CuMn₆Pt₅ in No. 47 by PBE => average DOS within approximately ±0.4 eV of the Fermi level 0.558 states/eV per atom, electron spin polarization in an energy window around EF -22.07 %, largest atomic spin magnetic moment 3.824 Bohr magnetons
N₂WZr in No. 174, (101̄0) biaxial strain, ε∥ = -1.5%, ε⊥ = 0 by PBE => average DOS within approximately ±0.4 eV of the Fermi level 0.155 states/eV per atom, strain energy 11.86 meV atom⁻¹, direction-averaged in-plane stress σip (positive for tension) -10.78 GPa
Fe₃Li₂O₈Te in No. 186, under 3 GPa by PBEsol => average DOS within approximately ±0.4 eV of the Fermi level 0.602 states/eV per atom, electron spin polarization in an energy window around EF -27.60 %, largest atomic spin magnetic moment 3.283 Bohr magnetons
PtNi3Si4 in Pmc21, +1.5% biaxial strain in the (001) plane by PBE => average DOS within approximately ±0.4 eV of the Fermi level 0.317 states/eV per atom, direction-averaged in-plane stress σip (positive for tension) 2.925 GPa
Ag₂Au₃Cd₃Pd₄ in No. 164, at the lattice parameters of Pd₄Au₃Ag₂In₃ by r2SCAN => average DOS within approximately ±0.4 eV of the Fermi level 0.317 states/eV per atom
Hf2CrN3 in C2/m, C2/m order by LDA => average DOS within approximately ±0.4 eV of the Fermi level 0.373 states/eV per atom, electron spin polarization in an energy window around EF -32.08 %, largest atomic spin magnetic moment 1.299 Bohr magnetons
cubic perovskite O₃SrV, in the ferromagnetic phase by LDA => average DOS within approximately ±0.4 eV of the Fermi level 0.310 states/eV per atom
C₅GeSi₅Sn in No. 8 by PW91 (remark: doubtful) => average DOS within approximately ±0.4 eV of the Fermi level 0.086 states/eV per atom
Mo₂PdRu in No. 123, at the lattice parameters of RuFe₂Pd by PBE => average DOS within approximately ±0.4 eV of the Fermi level 1.291 states/eV per atom
As₃B₄In₄Sb₅ in No. 25 by PBE+D3 => average DOS within approximately ±0.4 eV of the Fermi level 0.196 states/eV per atom
HfPb₃S₉Sn₂ in No. 65 by PBE (remark: doubtful) => average DOS within approximately ±0.4 eV of the Fermi level 0.279 states/eV per atom
Fe₇MnNi₅Pt in No. 99 by r2SCAN => average DOS within approximately ±0.4 eV of the Fermi level 0.601 states/eV per atom, electron spin polarization in an energy window around EF -38.07 %, largest atomic spin magnetic moment 3.098 Bohr magnetons
Ir₃O₈W in No. 148, (0001) biaxial strain, ε∥ = +2.4%, ε⊥ = 0 by WC => average DOS within approximately ±0.4 eV of the Fermi level 0.321 states/eV per atom
Al₃C₄Hf₂ in No. 194, under +5.4% shear between [0001] and [11̄00] by PBEsol => average DOS within approximately ±0.4 eV of the Fermi level 0.101 states/eV per atom, strain energy 18.52 meV atom⁻¹, shear stress component 9.482 GPa
Pt2Co3Si10 in R-3m by PBEsol => average DOS within approximately ±0.4 eV of the Fermi level 0.236 states/eV per atom
Se₆Sn₅Te₄ in No. 156 by WC => average DOS within approximately ±0.4 eV of the Fermi level 0.396 states/eV per atom
Co₄Hf₄Si₇ in No. 139, uniaxial strain ε = -1% along [001] by PBEsol => average DOS within approximately ±0.4 eV of the Fermi level 0.431 states/eV per atom, strain energy 1.533 meV atom⁻¹, uniaxial stress (tension positive) -3.661 GPa
HfSi₄Ta₃ in No. 51, under 6 GPa by SCAN => average DOS within approximately ±0.4 eV of the Fermi level 0.372 states/eV per atom
FeNi2O4 in Fd-3m by PBE (remark: doubtful) => average DOS within approximately ±0.4 eV of the Fermi level 0.819 states/eV per atom
BaIr₆ScSi₄ in No. 191 by PBEsol (remark: doubtful) => average DOS within approximately ±0.4 eV of the Fermi level 0.337 states/eV per atom
one-dimensional long-period superstructure Cu₃Pd in No. 123, under 4.5 GPa by PBE => average DOS within approximately ±0.4 eV of the Fermi level 0.291 states/eV per atom
Hf₂NbO₁₀Zr₂ in No. 166 by AM05 (remark: doubtful) => average DOS within approximately ±0.4 eV of the Fermi level 0.266 states/eV per atom
Hf₃Se₂SnTe₆ in No. 156 by rev-vdW-DF2 => average DOS within approximately ±0.4 eV of the Fermi level 0.497 states/eV per atom
CuCo2O2S2 in Imma by PBE+U (remark: doubtful) => average DOS within approximately ±0.4 eV of the Fermi level 0.382 states/eV per atom
B₂Mn in No. 191, (0001) biaxial strain, ε∥ = +3%, ε⊥ = 0 by PBEsol => average DOS within approximately ±0.4 eV of the Fermi level 0.244 states/eV per atom, largest atomic spin magnetic moment 2.271 Bohr magnetons, strain energy 29.06 meV atom⁻¹, direction-averaged in-plane stress σip (positive for tension) 19.68 GPa; vs lab value: unstrained B2Mn (P6/mmm): ordered moment = 2.6 μB (for Mn, by neutron diffraction)
Mo₃Te₈Zr in No. 6, uniaxial strain ε = +1.2% along [001] by vdW-DF-C09 => average DOS within approximately ±0.4 eV of the Fermi level 0.536 states/eV per atom
IrPtSi₂ in No. 25 by PBEsol => average DOS within approximately ±0.4 eV of the Fermi level 0.338 states/eV per atom
HfSeTe in Cm, Cm order with 54% unlike pairs by r2SCAN => average DOS within approximately ±0.4 eV of the Fermi level 0.140 states/eV per atom
AgInFe4O8 in F-43m by PBEsol (remark: not the ground state; doubtful: the average over energy may be far from the value at the Fermi level itself, and can even change the other way) => average DOS within approximately ±0.4 eV of the Fermi level 0.861 states/eV per atom, electron spin polarization in an energy window around EF -4.05 %
In₂O₇Os₂ in No. 227 by r2SCAN => average DOS within approximately ±0.4 eV of the Fermi level 0.255 states/eV per atom, electron spin polarization in an energy window around EF -95.73 %, largest atomic spin magnetic moment 1.623 Bohr magnetons
TiTaGeSi3 in C222, -4.5% biaxial strain in the (010) plane, other dimensions held by r2SCAN => average DOS within approximately ±0.4 eV of the Fermi level 0.257 states/eV per atom, strain energy 105.9 meV atom⁻¹, direction-averaged in-plane stress σip (positive for tension) -28.64 GPa
MgZn2-type Os₂Zr, under biaxial strain of +2.4% in the (0001) plane by LDA (VWN) => average DOS within approximately ±0.4 eV of the Fermi level 0.961 states/eV per atom